At the DFT (PBEsol) level, Y₂InGa₂N₅ [I4mm] (in the Sc₂InGa₂N₅ lattice) shows a strong-absorption onset (α = 10 μm⁻¹) of 2.670 eV, a reflectivity R(λ = 589 nm) of 28.70 %, a refractive index at a wavelength of 589 nm of 3.271, an extinction coefficient k at 589 nm of 0.332, a refractive index at a wavelength of 193 nm of 2.213 and an extinction coefficient k at 193 nm of 1.867.

According to DFT (PBEsol), CsCl-type strontium telluride (at 3 GPa) has a strong-absorption onset (α = 10 μm⁻¹) of 1.625 eV, a reflectivity R(λ = 589 nm) of 30.12 %, a refractive index at a wavelength of 589 nm of 3.234, an extinction coefficient k at 589 nm of 0.765, a refractive index at a wavelength of 193 nm of 1.646 and an extinction coefficient k at 193 nm of 2.349. As measured, SrTe (Fm-3m) at ambient pressure has a refractive index of 2.41 (at 589 nm).

According to vdW-DF2, nickel tungstate (NiWO₄) [P2/c] ((010) plane strained biaxially by +2%) has a strong-absorption onset (α = 10 μm⁻¹) of 2.415 eV, a reflectivity R(λ = 589 nm) of 26.05 %, a refractive index at a wavelength of 589 nm of 3.066, an extinction coefficient k at 589 nm of 0.232, a refractive index at a wavelength of 193 nm of 1.724 and an extinction coefficient k at 193 nm of 1.054.

According to SCAN+rVV10, Sn₃PbO₈ [Pm] has a strong-absorption onset (α = 10 μm⁻¹) of 2.612 eV, a reflectivity R(λ = 589 nm) of 18.21 %, a refractive index at a wavelength of 589 nm of 2.455, an extinction coefficient k at 589 nm of 0.264, a refractive index at a wavelength of 193 nm of 1.952 and an extinction coefficient k at 193 nm of 0.643.

At the hybrid DFT (HSE06) level, magnesium orthosilicate (Mg₂SiO₄) [P-3m1] shows a strong-absorption onset (α = 10 μm⁻¹) of 7.813 eV, a reflectivity R(λ = 589 nm) of 5.187 %, a refractive index at a wavelength of 589 nm of 1.590, an extinction coefficient k at 589 nm of 0.000, a refractive index at a wavelength of 193 nm of 1.738 and an extinction coefficient k at 193 nm of 0.000. Experiment gives Mg2SiO4 (forsterite) a refractive index of 1.67 (at 589 nm, single value for birefringent crystal).

According to HSEsol, nitrogen (N) [Pa-3] has a strong-absorption onset (α = 10 μm⁻¹) of 10.33 eV, a reflectivity R(λ = 589 nm) of 2.439 %, a refractive index at a wavelength of 589 nm of 1.370, an extinction coefficient k at 589 nm of 0.000, a refractive index at a wavelength of 193 nm of 1.451 and an extinction coefficient k at 193 nm of 0.000. When N2 (Pa-3) is measured, the refractive index is 1.22 (film, at 632.8 nm, 20 K).

At the mBJ level, Sn₃P₄ [P-43m] ((111) plane strained biaxially by +0.8%) shows a strong-absorption onset (α = 10 μm⁻¹) of 1.887 eV, a reflectivity R(λ = 589 nm) of 38.77 %, a refractive index at a wavelength of 589 nm of 4.147, an extinction coefficient k at 589 nm of 0.774, a refractive index at a wavelength of 193 nm of 1.265 and an extinction coefficient k at 193 nm of 2.535.

At the PBEsol0 level, Zr₂HfS₂Se₄ [P3m1] ((0001) plane strained biaxially by -0.75%) shows a strong-absorption onset (α = 10 μm⁻¹) of 2.613 eV, a reflectivity R(λ = 589 nm) of 29.53 %, a refractive index at a wavelength of 589 nm of 3.380, an extinction coefficient k at 589 nm of 0.000, a refractive index at a wavelength of 193 nm of 2.613 and an extinction coefficient k at 193 nm of 1.749.

According to hybrid DFT (HSE06), HfPtS₃Te [P3m1] has a strong-absorption onset (α = 10 μm⁻¹) of 1.749 eV, a reflectivity R(λ = 589 nm) of 40.92 %, a refractive index at a wavelength of 589 nm of 3.865, an extinction coefficient k at 589 nm of 1.581, a refractive index at a wavelength of 193 nm of 2.583 and an extinction coefficient k at 193 nm of 1.863.

At the DFT (r2SCAN) level, CaZnCdSeO₆ [R3] (in the CaZnCdTeO₆ lattice) (remark: doubtful: a control may not isolate what it is meant to, or may not be quite as described) shows a strong-absorption onset (α = 10 μm⁻¹) of 3.159 eV.

At the rSCAN level, As₄GeS₈ [F-43m] (at 3 GPa) shows a strong-absorption onset (α = 10 μm⁻¹) of 1.874 eV, a reflectivity R(λ = 589 nm) of 39.20 %, a refractive index at a wavelength of 589 nm of 4.177, an extinction coefficient k at 589 nm of 0.823, a refractive index at a wavelength of 193 nm of 1.684 and an extinction coefficient k at 193 nm of 2.210.

According to DFT (PBEsol), ordered Ba₀.₅Ca₀.₅Al₂Se₂Te₂ [C222] has a strong-absorption onset (α = 10 μm⁻¹) of 2.840 eV, a reflectivity R(λ = 589 nm) of 26.39 %, a refractive index at a wavelength of 589 nm of 3.113, an extinction coefficient k at 589 nm of 0.000, a refractive index at a wavelength of 193 nm of 1.492 and an extinction coefficient k at 193 nm of 2.179.

According to TASK, Ga₆As₃P₂Sb [Cm] (+3% uniaxial strain parallel to [001]) has a strong-absorption onset (α = 10 μm⁻¹) of 1.848 eV, a reflectivity R(λ = 589 nm) of 37.73 %, a refractive index at a wavelength of 193 nm of 1.618 and an extinction coefficient k at 193 nm of 2.741.

At the DFT (PBEsol) level, zinc oxide (ZnO) [P3m1] (+1.2% uniaxial strain parallel to [11-20]) shows a strong-absorption onset (α = 10 μm⁻¹) of 2.521 eV, a reflectivity R(λ = 589 nm) of 14.06 %, a refractive index at a wavelength of 589 nm of 2.099, an extinction coefficient k at 589 nm of 0.407, a refractive index at a wavelength of 193 nm of 2.061 and an extinction coefficient k at 193 nm of 0.621. In the lab, unstrained ZnO (zincite, P63mc) shows a refractive index of 2.013 (at 589 nm).

At the hybrid DFT (HSE06) level, La₂FeCoO₆ [R-3] shows a strong-absorption onset (α = 10 μm⁻¹) of 3.672 eV, a reflectivity R(λ = 589 nm) of 18.28 %, a refractive index at a wavelength of 589 nm of 2.494, an extinction coefficient k at 589 nm of 0.000, a refractive index at a wavelength of 193 nm of 1.833 and an extinction coefficient k at 193 nm of 0.813.

According to hybrid DFT (HSE06), ordered CsMg₀.₅Zn₀.₅AgS₂ [C222] has a strong-absorption onset (α = 10 μm⁻¹) of 4.172 eV, a reflectivity R(λ = 589 nm) of 12.98 %, a refractive index at a wavelength of 589 nm of 2.126, an extinction coefficient k at 589 nm of 0.000, a refractive index at a wavelength of 193 nm of 2.141 and an extinction coefficient k at 193 nm of 1.503.

According to hybrid DFT (HSE06), ordered In₀.₅Al₀.₂₅Ga₀.₂₅S [P1] (in the In₂AlGaSe₄ lattice) has a strong-absorption onset (α = 10 μm⁻¹) of 2.019 eV, a reflectivity R(λ = 589 nm) of 30.19 %, a refractive index at a wavelength of 589 nm of 3.349, an extinction coefficient k at 589 nm of 0.525, a refractive index at a wavelength of 193 nm of 1.758 and an extinction coefficient k at 193 nm of 1.815.

At the r²SCANh level, lithium pertechnetate (LiTcO₄) [Cmcm] shows a strong-absorption onset (α = 10 μm⁻¹) of 4.718 eV, a reflectivity R(λ = 589 nm) of 12.94 %, a refractive index at a wavelength of 589 nm of 2.124, an extinction coefficient k at 589 nm of 0.000, a refractive index at a wavelength of 193 nm of 1.415 and an extinction coefficient k at 193 nm of 0.818.

At the evGW0@r²SCAN level, Sc2VAsO8 [Amm2] (+2.25% biaxial strain in the (001) plane) shows a strong-absorption onset (α = 10 μm⁻¹) of 6.707 eV, a reflectivity R(λ = 589 nm) of 8.803 %, a refractive index at a wavelength of 589 nm of 1.844, an extinction coefficient k at 589 nm of 0.000, a refractive index at a wavelength of 193 nm of 2.397 and an extinction coefficient k at 193 nm of 0.054.

According to r²SCAN+D3(BJ), pentaborane (B₅H₉) [I4mm] has a strong-absorption onset (α = 10 μm⁻¹) of 6.497 eV, a reflectivity R(λ = 589 nm) of 6.986 %, a refractive index at a wavelength of 589 nm of 1.718, an extinction coefficient k at 589 nm of 0.000, a refractive index at a wavelength of 193 nm of 2.301 and an extinction coefficient k at 193 nm of 0.118.

According to DFT (r2SCAN), bismuth oxysulfide (Bi₂O₂S) [Pnnm] (remark: doubtful: the cell's symmetry or starting geometry may have kept it from a lower structure) has a strong-absorption onset (α = 10 μm⁻¹) of 2.291 eV, a reflectivity R(λ = 589 nm) of 34.19 %, a refractive index at a wavelength of 589 nm of 3.813, an extinction coefficient k at 589 nm of 0.106, a refractive index at a wavelength of 193 nm of 1.348 and an extinction coefficient k at 193 nm of 2.278.

According to DSH, cadmium metaniobate (CdNb₂O₆) [C2/m] has a strong-absorption onset (α = 10 μm⁻¹) of 6.555 eV, a reflectivity R(λ = 589 nm) of 11.30 %, a refractive index at a wavelength of 589 nm of 2.013, an extinction coefficient k at 589 nm of 0.000, a refractive index at a wavelength of 193 nm of 2.822 and an extinction coefficient k at 193 nm of 0.061.

At the DFT (PBEsol) level, KAlSe2 [I4/mcm] (+2.4% biaxial strain in the (001) plane, other dimensions held) shows a strong-absorption onset (α = 10 μm⁻¹) of 3.680 eV, a reflectivity R(λ = 589 nm) of 18.81 %, a refractive index at a wavelength of 589 nm of 2.531, an extinction coefficient k at 589 nm of 0.000, a refractive index at a wavelength of 193 nm of 1.927 and an extinction coefficient k at 193 nm of 2.015.

According to mBJ, La₂Hf₂O₅Se₂ [I4/mmm] has a strong-absorption onset (α = 10 μm⁻¹) of 3.296 eV, a reflectivity R(λ = 589 nm) of 16.36 %, a refractive index at a wavelength of 589 nm of 2.358, an extinction coefficient k at 589 nm of 0.000, a refractive index at a wavelength of 193 nm of 2.308 and an extinction coefficient k at 193 nm of 1.281.

According to DFT (PBEsol), BeMnS₂ [I-42d] has a strong-absorption onset (α = 10 μm⁻¹) of 1.893 eV, a reflectivity R(λ = 589 nm) of 35.76 %, a refractive index at a wavelength of 589 nm of 3.622, an extinction coefficient k at 589 nm of 1.091, a refractive index at a wavelength of 193 nm of 2.332 and an extinction coefficient k at 193 nm of 1.119.

At the B3LYP level, Sr2OTe [P4/nmm] shows a strong-absorption onset (α = 10 μm⁻¹) of 4.377 eV, a reflectivity R(λ = 589 nm) of 13.85 %, a refractive index at a wavelength of 589 nm of 2.185, an extinction coefficient k at 589 nm of 0.000, a refractive index at a wavelength of 193 nm of 2.338 and an extinction coefficient k at 193 nm of 1.294.

According to B1WC, PbGe₂Si₅ [Pmm2] has a strong-absorption onset (α = 10 μm⁻¹) of 2.206 eV, a reflectivity R(λ = 589 nm) of 39.98 %, a refractive index at a wavelength of 589 nm of 4.410, an extinction coefficient k at 589 nm of 0.354, a refractive index at a wavelength of 193 nm of 1.155 and an extinction coefficient k at 193 nm of 2.977.

According to r²SCAN+D3(BJ), oxygen (O) [P4₂/mnm] has a strong-absorption onset (α = 10 μm⁻¹) of 6.559 eV, a reflectivity R(λ = 589 nm) of 2.885 %, a refractive index at a wavelength of 589 nm of 1.409, an extinction coefficient k at 589 nm of 0.000, a refractive index at a wavelength of 193 nm of 1.910 and an extinction coefficient k at 193 nm of 0.081. In experiments on O2 (solid), the refractive index is 1.25 (4 K).

At the DD-RSH-CAM level, coesite (silica) [C2/c] shows a strong-absorption onset (α = 10 μm⁻¹) of 12.00 eV, a reflectivity R(λ = 589 nm) of 3.667 %, a refractive index at a wavelength of 589 nm of 1.474, an extinction coefficient k at 589 nm of 0.000, a refractive index at a wavelength of 193 nm of 1.527 and an extinction coefficient k at 193 nm of 0.000. Experimentally, it has a refractive index of 1.59 (coesite, at 589 nm, single listed index).

At the DFT (r2SCAN) level, SbSBr [P3m1] shows a strong-absorption onset (α = 10 μm⁻¹) of 1.988 eV, a reflectivity R(λ = 589 nm) of 32.40 %, a refractive index at a wavelength of 589 nm of 3.554, an extinction coefficient k at 589 nm of 0.542, a refractive index at a wavelength of 193 nm of 1.033 and an extinction coefficient k at 193 nm of 2.011.

According to M06-HF, monoclinic SrBiO₃ ((010) plane strained biaxially by -1.5%) has a strong-absorption onset (α = 10 μm⁻¹) of 7.598 eV, a reflectivity R(λ = 589 nm) of 9.658 %, a refractive index at a wavelength of 589 nm of 1.902, an extinction coefficient k at 589 nm of 0.000, a refractive index at a wavelength of 193 nm of 2.242 and an extinction coefficient k at 193 nm of 0.000.

At the DFT (r2SCAN) level, Ca₂PN₃ [Cmce] shows a strong-absorption onset (α = 10 μm⁻¹) of 3.909 eV, a reflectivity R(λ = 589 nm) of 15.28 %, a refractive index at a wavelength of 589 nm of 2.283, an extinction coefficient k at 589 nm of 0.000, a refractive index at a wavelength of 193 nm of 2.423 and an extinction coefficient k at 193 nm of 0.928.